| compound | symmetry | system | functional | remark | result | expt. |
|---|---|---|---|---|---|---|
| indium gallium aluminum arsenide (In₃Ga₂AlAs₆) | Cm, #8 | in the unit cell of In₃Ga₂AlSb₆ | r²SCAN | - | theoretical band gap 0.00 eV | - |
| tantalum vanadium selenide (TaVSe₅) | I4mm, #107 | - | RPBE | - | density of states within about 0.2 eV of the Fermi level 0.563 states/eV per atom; spin polarisation near the Fermi level 36.44 %; largest spin moment on one atom 0.902 μB | - |
| ordered Ba₀.₅Sr₀.₅ZrO₃ | P4/mmm, #123 | ε_[100] = +1.6%, uniaxial | MACE-MPA-0 (machine-learned potential) | - | energy relative to the unstrained cell 3.016 meV/atom; uniaxial stress, positive in tension 3.915 GPa | - |
| Pt₃Zn₃Al₂ intermetallic | R3m, #160 | - | PET-OMAD-S (machine-learned potential) | without LO-TO splitting | top optical phonon 364 cm-1 | - |
| potassium silver sulfide (K₅AgS₃) | P-62m, #189 | ε_biax = -3% in the (0001) plane | LDA | - | volume 27.9 Å³/atom | - |
| CdTeMoO₆ | - | 2D slab, uniaxial strain εyy = -3%, y in-plane and ⊥ shortest lattice vector | GGA-PBEsol | - | electron affinity 4.88 eV | - |
| InGa₃N₃As | P3m1, #156 | ε_[0001] = +1.2%, uniaxial | GGA-PBEsol | - | mean transverse strain -0.352 % | - |
| BAs | P6₃/mmc, #194 | ε_biax = +3% in the (0001) plane | rev-vdW-DF2 | - | volume 19.3 Å³/atom | unstrained BAs (F-43m): volume 13.63 Å³/atom (diffraction) |
| Mg₂Cu₃Ag intermetallic | R-3m, #166 | - | SevenNet-0 (machine-learned potential) | - | volume 15.7 Å³/atom | - |
| tin silicide (SnSi₅) | P3m1, #156 | - | LDA | without LO-TO splitting | top optical phonon 495 cm-1 | - |
| ordered Hf₀.₅Zr₀.₅SiO₄ | I-4m2, #119 | - | SevenNet-0 (machine-learned potential) | - | volume 11.2 Å³/atom | - |
| titanium vanadium hafnium sulfide (TiVHfS₆) | - | 2D slab | r2SCAN+rVV10 | - | net moment 0.11 μB/atom | - |
| Sn2GeSi5 | Cm | - | GGA-PBEsol | - | volume 23.6 Å³/atom | - |
| ordered W₀.₅Mo₁.₅N | C2/m, #12 | ε_biax = +2% in the (010) plane | LDA | - | theoretical band gap 0.00 eV | - |
| lead calcium tin oxide (PbCaSn₂O₆) | P4/mmm, #123 | - | MACE-MPA-0 (machine-learned potential) | - | bulk modulus 149 GPa | - |
| sodium bismuth sulfide (NaBiS₂) | R-3m, #166 | ε_biax = +0.8% in the (0001) plane | LDA | - | volume 23.2 Å³/atom | - |